Simulation summary

[r2SCAN meta-GGA] LaCo4Ge3P9 [R3]: total magnetic moment per atom = 0.00 μB/atom
[r2SCAN meta-GGA] Ge3Se2Br2 [P21]: volume = 29.0 Å^3/atom
[r2SCAN+rVV10] ZrSe3 (zirconium triselenide) [P21/m]: conduction-band density of states effective mass = 1.51 m_0, minimum directional electron effective mass = 0.14 m_0, maximum directional electron effective mass = 7.30 m_0, vertical energy gap from the conduction band edge to the next band up = 0.35 eV, hole DOS mass = 1.60 m_0, hole effective mass in the lightest direction = 0.25 m_0
[r2SCAN+rVV10] ordered Na0.5Li1.5ZnI4 [P-4]: ΔEf = -1.05 eV atom⁻¹
[r2SCAN meta-GGA] ThPa3Co4Sn4 [I-42m]: electrical resistivity of a square nanowire 8 nm wide at 300 K (r2SCAN) = 212.4 uOhm cm
[r2SCAN meta-GGA] SrHf(BO3)2 [R-3]: ρ = 5.25 g/cc, cohesion energy = 6.96 eV atom⁻¹
[r2SCAN meta-GGA] BaSmFe2O5 [P4/mmm] (remark: 4f moments left out): highest magnetic moment on any atom = 3.57 Bohr magnetons, saturation magnetic polarisation Js = 0.00 T, magnetic energy difference ΔE = E_other − EFM (lowest-energy other order) = -178 meV per magnetic atom
[HSE06 hybrid DFT] UO3 (uranium(VI) oxide) [Cmcm]: computed direct band gap = 3.66 eV [observed: UO3 (P21): band gap 2.17 eV (experimental value quoted from Idriss)]
[the learned potential PET-MAD, at its own relaxed structure and not DFT's] KNbSb2 [P-6m2]: volume after relaxation with a machine learning potential = 28.50 Å^3/atom, MLIP formation energy (MLIP-relaxed structures) = -0.405 eV atom⁻¹, formation energy with respect to competing phases, with relaxations and energies from the same ML interatomic potential = 59 meV/atom
[r2SCAN meta-GGA] AgO2 [Pnnm]: total magnetic moment per atom = 0.00 μB/atom
[r2SCAN+D4] Ga4P3SCl [Pmn21]: E_exfol = 12.2 meV Å⁻²
[RPBE] SrAg4Sb2 [R-3m], compare: mixture: GGA-RPBE atomic volume = 25.10 Å^3/atom, E_form (GGA-RPBE) = -0.311 eV atom⁻¹ [observed: volume 23.19 Å³/atom (295 K, diffraction)]
[r2SCAN+D4] orthorhombic germanium monosulfide: ΔEf = -0.28 eV atom⁻¹ [observed: formation enthalpy -69 kJ/mol (orthorhombic)]
[a calculation of effective masses (r2SCAN on HSE06+D3's structure, without spin-orbit coupling)] tetragonal bismuth oxide iodide: average hole effective mass = 0.84 m_0, conduction-band density of states effective mass = 0.62 m_0, minimum directional electron effective mass = 0.22 m_0, maximum directional electron effective mass = 4.50 m_0, vertical energy gap from the conduction band edge to the next band up = 0.67 eV, hole DOS mass = 4.10 m_0
[r2SCAN+rVV10] Ca2Cu2Cl [P63/mmc]: charge-current spin polarization Pj (majority spin positive) = 0.0 %, RMS Fermi velocity vF,rms = 6.38 10⁵ m/s, ωp,min over all directions = 0.74 eV, ρλ figure of merit = 18.6 10⁻¹⁶ Ω m², resistivity–mean free path product along the most favorable axis = 12.6 10⁻¹⁶ Ω m², highest ρλ among the transport axes = 434.3 10⁻¹⁶ Ω m²
[r2SCAN, of the electrons alone] Lu2OSI2 [P21/m]: linear birefringence = 0.211, refr. index = 2.077
[r2SCAN meta-GGA] Li3RhAl2 [P-3m1]: highest zone-centre vibrational wavenumber excluding the longitudinal-optical (LO) shift = 439 cm-1, minimum optical vibrational frequency = 135 cm-1, r.m.s. frequency √⟨ω²⟩ of the vibrational modes = 298 cm-1
[the Wannier-Mott model (on r2SCAN's masses and permittivity)] CdMo3S4 [P1]: exciton radius in the hydrogenic Wannier-Mott model = 10.7 Å, Wannier-Mott exciton binding energy = 0.052 eV
[r2SCAN meta-GGA] Si3P2 [P3m1]: total magnetic moment per atom = 0.00 μB/atom
[r2SCAN+rVV10] Rb2Sn2O3 [R-3m]: volume = 22.7 Å^3/atom [observed: volume 23.07 Å³/atom (diffraction)]
[DD-r2SCANH with spin-orbit coupling] Hg2AlPSe2 [Imm2]: computed band gap = 1.13 eV
[HSE06 hybrid DFT] K2(BH4)Cl [P-4m2]: computed band gap = 7.06 eV
[HSE06 hybrid DFT] KPO2F2 (potassium difluorophosphate) [Pnma]: computed band gap = 7.38 eV
[r2SCAN meta-GGA] β-silver gallium oxide: ρ = 6.39 g/cc, energy above the lowest-energy combination of other phases = 89 meV/atom, cohesion energy = 4.18 eV atom⁻¹